Simulation summary

RhHfAs(10-10) slab (#189), film thickness 17.2 Å; HSE06; calculated band gap E_g 0.00 eV
NiSi (nickel monosilicide) (#123), (110) facet, film thickness 9.2 Å; r2SCAN; calculated band gap E_g 0.00 eV [expt.: bulk NiSi (Pnma): band gap 0 eV (a metal, no gap)]
Mg3Pd3Ga2 (Cmcm); HSE12s; calculated band gap E_g 0.00 eV
Rh10SiGe5 (#6); r2SCAN; calculated band gap E_g 0.00 eV
TiSrSb2(11-20) slab (#166), film thickness 8.2 Å; HSE06; calculated band gap E_g 0.49 eV
Cr2TeO6, (001)-oriented film, approximately 9 Å thick, with Se on the outermost O sites; HSE06; calculated band gap E_g 0.00 eV
Ti4GeSi (#124); HSE06; calculated band gap E_g 0.00 eV
CuPt2, (001)-oriented film, approximately 11 Å thick, with Pd on the outermost Pt sites; PBEsol; calculated band gap E_g 0.00 eV
Sn2Ge2SeS5 (#4); HSE12s; calculated band gap E_g 2.11 eV
Sc6Se2S3(010) slab (#12), film thickness 5.5 Å; HSE06; calculated band gap E_g 0.00 eV
CoNb3Hf3Sb2 (#189); OFR2; calculated band gap E_g 0.00 eV
Cs3HSe2O8 phase III; AM05; calculated band gap E_g 4.28 eV
V11Pt (Immm); PBEsol; calculated band gap E_g 0.00 eV
AuPtCaSr(110) slab (#216), film thickness 5.1 Å; HSE06; calculated band gap E_g 0.00 eV
SnZnNb4C2(11-20) slab (#187), film thickness 6.3 Å; r2SCAN+D3(BJ); calculated band gap E_g 0.00 eV
PbO2 (plumbic oxide) (#12); TM; calculated band gap E_g 0.00 eV [expt.: PbO2 (β, P42/mnm): optical gap 1.7 eV]
NiBaO2(100) slab (#63), film thickness 8.4 Å; HSE06; calculated band gap E_g 1.39 eV
Ca5Ag4Zn, (101) film, about 7 Å thick ({510} on the underlying cubic axes); N12; calculated band gap E_g 0.00 eV
HfO2 (hafnium(IV) oxide), (100)-oriented film, thickness ≈ 7 Å; WC; calculated band gap E_g 3.73 eV
V3Al (Fm-3m); PBEsol; calculated band gap E_g 0.00 eV [expt.: V3Al (A15, Pm-3n): band gap 0 eV (a metal, no gap)]
ZrTiO4 (zirconium titanate), (110)-oriented film, t_film ≈ 7 Å, surface ∥ parent {100}_tet; HSEsol; calculated band gap E_g 4.23 eV
Ga2Ti3Hf(010) slab (#26), film thickness 8.3 Å; HSE06; calculated band gap E_g 0.00 eV
OsThSi3(100) slab (#107), film thickness 6.3 Å; HSE06; calculated band gap E_g 0.00 eV
NiFeY2Ge4(010) slab (#38), film thickness 10.2 Å; r2SCAN; calculated band gap E_g 0.00 eV